First-principles data

In experiments on Pd2Si (P-62m) at ambient pressure, the volume is 13.94 Å³/atom (diffraction). palladium silicide (space group Pnnm) (under 10 GPa) was studied in PBEsol (remark: doubtful: it relaxed to a cell whose proportions differ from the given one's by over 8%), where its volume equals 13.6 Å³ per atom.
TiSnS₄ (space group P3m1) (-2% equibiaxial strain in (0001)) was studied in SCAN, where its computed smallest direct gap equals 0.773 eV.